First-principles data

Cd3ZnO4 (space group P-43m, cubic)
functional: HSE06
E_f: -1.12 eV per atom

A15 Mo3Ge (space group Pm-3n, cubic), (110) surface plane
functional: r2SCAN
work function: 4.56 eV

TaNi2Pd (space group P21/m, monoclinic)
functional: r2SCAN
cell volume per atom: 13.2 Å^3/atom

Ca6Sc15Th2HfO32 (space group Pm), neutral O vacancy, O-rich
functional: r2SCAN
ΔE_f: 6.57 eV

Rb3VSe4 (space group Pnma)
functional: r2SCAN+rVV10
cell volume per atom: 33.0 Å^3/atom

SrNiO3 (space group Pnma, orthorhombic)
functional: a learned potential, on slabs that it relaxed and DFT didn't
mean surface energy γ of the equilibrium morphology (slabs relaxed by ML force field, not by DFT): 1.08 J/m2
area fraction of the dominant facet family in the Wulff shape (MLIP-relaxed slabs, no DFT relaxation): 45 %
flatness of the Wulff construction from slabs optimized with a machine-learned interatomic potential and not with DFT: 1.07
Wulff shape elongation (MLIP-relaxed slabs, no DFT relaxation): 2.11
sphericity Ψ of the Wulff construction from slabs optimized with a machine-learned interatomic potential and not with DFT: 0.86

Zr4Pb3C2 (space group P-6m2, hexagonal)
functional: r2SCAN
magnetic moment: 0.00 μB/atom

CuZrTaS5 (space group Cmc21, orthorhombic)
functional: r2SCAN
crystallographic density D_x: 4.57 g cm⁻³
energy above the lowest-energy combination of other phases: 41 meV atom⁻¹
atomization energy per atom: 5.24 eV per atom

Sm2Zr2O5SeS (space group P4/nmm, tetragonal)
functional: r2SCAN
K_0: 128 GPa

Al2(CN2)3 (space group R-3c)
functional: r2SCAN
self-trapping energy of the hole polaron: 0.24 eV
depth of the hole polaron level: 0.85 eV

Ga4Se3S (space group P63mc), (11-20) surface
functional: r2SCAN+rVV10
E_surf: 0.85 J/m2

HoCoC2 (space group Amm2, orthorhombic)
functional: r2SCAN
remark: 4f moments left out
magnetic moment: 0.00 μB/atom
experiment: saturation moment per atom = 1.775 μB (2 K, spontaneous magnetisation along the easy a axis)

ZnGaPS (space group R3m, rhombohedral)
functional: r2SCAN+rVV10
E_f: -0.72 eV per atom

CuSc2Ti8N8 (space group C2, monoclinic)
functional: r2SCAN
crystallographic density D_x: 5.18 g cm⁻³
atomization energy per atom: 6.22 eV per atom
N(E_F): 0.439 per eV per atom

GeSi2O6 (space group Pnma)
functional: HSE06
calculated lowest direct bandgap: 6.03 eV

Sc3TlSb2Te2 (space group R-3m, rhombohedral)
functional: r2SCAN
modulus of elasticity in shear: 29 GPa
elastic modulus (E): 73 GPa